Calculated properties

With GGA-PBE, we obtain for AuAgHg2 (Pmm2) (-2.25% biaxial (001) strain at constant perpendicular cell length) a D(E_F) of 0.315 states/eV per atom.
With GGA-PBE, we obtain for PtAu3Bi2Sn2 (P3m1) a D(E_F) of 0.440 states/eV per atom.
Calculations on WSiC2 (P3m1) (biaxial ε_∥ = -3.6%, (0001) plane) with GGA-PBEsol yield a D(E_F) of 0.325 states/eV per atom, a mean magnitude of the group velocity on the Fermi surface of 4.252 10⁵ m/s, an elastic strain energy of 48.05 meV atom⁻¹ and a direction-averaged in-plane stress σ_ip (positive for tension) of -19.26 GPa.
With GGA-PBEsol, we obtain for Ti (Im-3m) a D(E_F) of 2.059 states/eV per atom and a mean magnitude of the group velocity on the Fermi surface of 3.138 10⁵ m/s.
With DFT-LDA, we obtain for ZrNbN2 (P4/mmm) a D(E_F) of 0.412 states/eV per atom, a mean magnitude of the group velocity on the Fermi surface of 9.064 10⁵ m/s and a structural energy difference relative to the P3m1 form of -489.4 meV atom⁻¹.
Calculations on PtCo3GeSi3 (Pm) (+2.4% biaxial (001) strain at constant perpendicular cell length) with GGA-PBEsol yield a D(E_F) of 0.382 states/eV per atom.
Calculations on AuHgSn8 (C222) with GGA-PBEsol (remark: doubtful) yield a D(E_F) of 0.334 states/eV per atom.
With GGA-PBEsol, we obtain for Ta3NbC4 (Pm-3m) (+2.4% biaxial (001) strain at constant perpendicular cell length) a D(E_F) of 0.359 states/eV per atom.
With r2SCAN+rVV10, we obtain for Fe2CoNi (P4/mmm) (-2.25% uniaxial strain along [100]) a D(E_F) of 0.855 states/eV per atom, a mean magnitude of the group velocity on the Fermi surface of 3.807 10⁵ m/s, a spin polarisation of the electronic states near the Fermi level of -71.04 % and a highest spin magnetic moment among all atomic sites of 2.806 Bohr magnetons.
Calculations on HfZr3N4 (P4/mmm) with GGA-PBE yield a D(E_F) of 0.314 states/eV per atom.
With SCAN, we obtain for W3Co3Ge2Si (P-6) a D(E_F) of 0.749 states/eV per atom.
Calculations on Cu3Au-type Pt3In with r²SCAN yield a D(E_F) of 0.755 states/eV per atom and a mean magnitude of the group velocity on the Fermi surface of 4.110 10⁵ m/s.
With SCAN, we obtain for TbAs (Fm-3m) (biaxial ε_∥ = -2.25%, (001) plane) a D(E_F) of 0.090 states/eV per atom, a spin polarisation of the electronic states near the Fermi level of 37.46 % and a highest spin magnetic moment among all atomic sites of 5.890 Bohr magnetons. In experiments on unstrained TbAs (Fm-3m), the ordered moment is 7.7 μB (powder, for Tb, neutron diffraction).
With PBEsol+D3(BJ), we obtain for Au2FI (Amm2) a D(E_F) of 0.519 states/eV per atom and a mean magnitude of the group velocity on the Fermi surface of 3.026 10⁵ m/s.
With LDA (VWN), we obtain for PdPbBi (I4mm) (biaxial ε_∥ = +1.5%, (001) plane) a D(E_F) of 0.436 states/eV per atom and a mean magnitude of the group velocity on the Fermi surface of 8.433 10⁵ m/s.
Calculations on In2SbBi (P4mm) (under 6 GPa pressure) with DFT-LDA yield a D(E_F) of 0.381 states/eV per atom.
Calculations on NbTi3Si2Ge2 (Pm) (+3% biaxial strain in the (001) plane) with DFT-LDA yield a D(E_F) of 0.668 states/eV per atom.
With PBEsol+SOC, we obtain for Cd3S2Se (P-3m1) a D(E_F) of 0.094 states/eV per atom.
With GGA-PBE, we obtain for NiPdSi2 (P21) a D(E_F) of 0.261 states/eV per atom.
Calculations on RuCoIrSi6 (I4mm) with GGA-PBEsol yield a D(E_F) of 0.434 states/eV per atom.
Calculations on Nb2GeC (P3m1) with PBE+SOC yield a D(E_F) of 0.752 states/eV per atom and a mean magnitude of the group velocity on the Fermi surface of 2.686 10⁵ m/s.
Calculations on ZnCdO2 (P4/mmm) with GGA-PBEsol yield a D(E_F) of 0.054 states/eV per atom.
Calculations on Si5Ge2CSn2 (Imm2) (under 1.5 GPa pressure) with GGA-PBEsol yield a D(E_F) of 0.126 states/eV per atom.
Calculations on Pb2BiVO6 (P4/mmm) with r²SCAN (remark: not the ground state) yield a D(E_F) of 0.056 states/eV per atom, a spin polarisation of the electronic states near the Fermi level of 19.58 % and a highest spin magnetic moment among all atomic sites of 0.776 Bohr magnetons.
With rev-vdW-DF2, we obtain for Si7C (P3m1) (+0.8% uniaxial deformation along [11-20]) a D(E_F) of 0.062 states/eV per atom.
With GGA-PBE, we obtain for Ta2NbSi6 (C222) (under 7.5 GPa pressure) a D(E_F) of 0.348 states/eV per atom.
Calculations on SnCuO2 (P4mm) with r2SCAN+D3(BJ) (remark: doubtful: it relaxed to a cell whose proportions differ from the given one's by over 8%) yield a D(E_F) of 0.224 states/eV per atom and a mean magnitude of the group velocity on the Fermi surface of 5.335 10⁵ m/s.
With GGA-PBE, we obtain for SnReO5 (I4mm) (under 1.5 GPa pressure) a D(E_F) of 0.364 states/eV per atom.
Calculations on Ga2NP (P3m1) (biaxial ε_∥ = +1.5%, (0001) plane) with GGA-PBE yield a D(E_F) of 0.092 states/eV per atom, an elastic strain energy of 4.558 meV atom⁻¹ and a direction-averaged in-plane stress σ_ip (positive for tension) of 3.019 GPa.
With PW91, we obtain for MoWSb2 (P-3m1) (remark: doubtful) a D(E_F) of 0.459 states/eV per atom and a mean magnitude of the group velocity on the Fermi surface of 3.855 10⁵ m/s.
With GGA-PBE, we obtain for GeSb (Fm-3m) (remark: doubtful) a D(E_F) of 0.536 states/eV per atom.
Calculations on MoReS2Se2 (P3m1) with DFT-LDA yield a D(E_F) of 0.535 states/eV per atom.